First-principles data

We ran HSE06 hybrid DFT on intermetallic La2NiGa3 (space group Pmm2) (remark: without LO-TO splitting) and found that its highest phonon wavenumber at q = 0 (without LO–TO splitting) is 213 cm^-1. When vanadium aluminum oxide (VAlO3) (space group R-3) is calculated with GGA-PBEsol (remark: without LO-TO splitting), the highest phonon wavenumber at q = 0 (without LO–TO splitting) is 720 cm^-1. When half-Heusler AsCoTi (space group F-43m) (P = 4 GPa) is calculated with GGA-PBEsol (remark: without LO-TO splitting), the highest phonon wavenumber at q = 0 (without LO–TO splitting) is 304 cm^-1. We ran GGA-PBEsol on MgZnTe2 (space group Pmc21) (+1.2% biaxial strain in the (100) plane) (remark: without LO-TO splitting) and found that its highest phonon wavenumber at q = 0 (without LO–TO splitting) is 254 cm^-1. When intermetallic ZnSnBi2 (space group I-42d) is calculated with DFT-LDA (remark: without LO-TO splitting), the highest phonon wavenumber at q = 0 (without LO–TO splitting) is 180 cm^-1. When unstrained TeZn (zinc blende, F-43m) is measured, the highest zone-centre phonon is 177 cm⁻¹ (single crystal, 300 K, off-resonance Raman). When zinc-blende TeZn ([001], [110] shear strain component = +3%) is calculated with r²SCAN+D3(BJ)-ATM (remark: without LO-TO splitting), the highest phonon wavenumber at q = 0 (without LO–TO splitting) is 183 cm^-1. Experiment gives Mg2Si (Fm-3m) a highest zone-centre phonon of 267 cm⁻¹ (at 300 K). When antifluorite Mg2Si is calculated with PET-OMAD-S (machine-learned potential) (remark: without LO-TO splitting), the highest phonon wavenumber at q = 0 (without LO–TO splitting) is 279 cm^-1. We ran PET-OMat-S (machine-learned potential) on nickel gallium silicide (Ni2Ga2Si) (space group P-3m1) (remark: without LO-TO splitting) and found that its highest phonon wavenumber at q = 0 (without LO–TO splitting) is 314 cm^-1. We ran GGA-PBEsol on intermetallic ScNi2Pb (space group Fm-3m) (remark: without LO-TO splitting) and found that its highest phonon wavenumber at q = 0 (without LO–TO splitting) is 224 cm^-1. When In2O2Se2Zn (space group C2) is calculated with SevenNet-0 (machine-learned potential) (remark: without LO-TO splitting), the highest phonon wavenumber at q = 0 (without LO–TO splitting) is 437 cm^-1. When NbIrRhPt (space group Pmmm) is calculated with HSE06 hybrid DFT (remark: without LO-TO splitting), the highest phonon wavenumber at q = 0 (without LO–TO splitting) is 215 cm^-1. We ran optPBE-vdW on intermetallic Ir3CuAl4 (space group P4/mmm) (remark: without LO-TO splitting) and found that its highest phonon wavenumber at q = 0 (without LO–TO splitting) is 413 cm^-1. When tin selenide (SnSe2) (space group I4/mcm) is calculated with DFT-LDA (remark: without LO-TO splitting), the highest phonon wavenumber at q = 0 (without LO–TO splitting) is 240 cm^-1. When intermetallic NbNi2Ga (space group Fm-3m) (lattice fixed to that of VNi2Ga) is calculated with N12 (remark: without LO-TO splitting), the highest phonon wavenumber at q = 0 (without LO–TO splitting) is 246 cm^-1. We ran HSEsol on Ta2AuAl (space group P4/mmm) (remark: without LO-TO splitting) and found that its highest phonon wavenumber at q = 0 (without LO–TO splitting) is 362 cm^-1. We ran HSE06 hybrid DFT on cadmium lead fluoride (CdPbF6) (space group R-3) (lattice fixed to that of MgPbF6) (remark: without LO-TO splitting) and found that its highest phonon wavenumber at q = 0 (without LO–TO splitting) is 574 cm^-1.